Calculated properties

## monoclinic Ti2PtPdSi4 [Pm], +1% uniaxial strain along [010]
optB88-vdW results
density of states within about 0.2 eV of the Fermi level: 0.432 states/eV per atom

## orthorhombic CsCdI2Br [Pmmm], -1.2% uniaxial strain along [010]
LDA results
computed band gap: 1.2 eV

## hexagonal B2NP [P-6m2]
r2SCAN+rVV10 results
volume: 12 Å³/atom

## trigonal ordered Ge0.25Si0.75 [P3m1], -3% biaxial strain in the (0001) plane
GW (G0W0@PBE) results
computed band gap: 0.7 eV

## Bi5SbS9, isolated sheet, +1% biaxial strain in its plane
LAK results
electron affinity: 5.1 eV

## monoclinic ordered SnS0.25Se0.25Te0.5 [Pm]
r2SCAN results
computed smallest direct gap: 1.033 eV

## orthorhombic Ta3WVC5 [Imm2], +1% biaxial strain in the (001) plane
PBEsol results
longest distance from C to its first shell of neighbours: 2.224 Å
strain normal to the (001) plane: -0.693 %

## tetragonal InNaO [P4/mmm]
SevenNet-l3i5 (machine-learned potential) results
elastic constant C44: 26.70 GPa
Poisson's ratio (Hill average): 0.139
longitudinal speed of sound in a polycrystal: 4.045 km/s
transverse speed of sound in a polycrystal: 2.621 km/s
elastic Debye temperature: 336.1 K

## orthorhombic Ge3SSe2 [Immm]
PET-MAD-S 1.6 (machine-learned potential) results
volume: 22 Å³/atom

## tetragonal FeZnTe2 [P-4m2], +3.6% uniaxial strain along [110]
rev-vdW-DF2 results
volume: 25 Å³/atom

## osbornite (titanium(III) nitride)
GFN1-xTB (tight binding) results
remark: without LO-TO splitting
top optical phonon: 289 cm-1

## tetragonal GaGeSbSe4 [I-4m2], at 6 GPa
PW91 results
density of states within about 0.2 eV of the Fermi level: 0.267 states/eV per atom

## rhombohedral BaFe2HfO6 [R3], -1.2% biaxial strain in the (0001) plane
PBEsol results
strain normal to the (0001) plane: 1.014 %

## orthorhombic Sn2Si5Ge7 [Imm2], Imm2 order with 29% unlike pairs
r2SCAN results
computed smallest direct gap: 0.205 eV

## trigonal ordered Si0.5Ge0.5 [P-3m1], +2.4% biaxial strain in the (11-20) plane
LDA results
remark: without LO-TO splitting
top optical phonon: 472 cm-1
lab value: Si0.5Ge0.5 (diamond-type random alloy, Fd-3m): highest zone-centre phonon 490 cm⁻¹ (film, 300 K, Raman scattering)

## BeTe [F-43m]
HSE06+D3(BJ) results
computed smallest direct gap: 4.474 eV
lab value: smallest direct gap 4.1 eV (zinc blende, 300 K, optical reflection)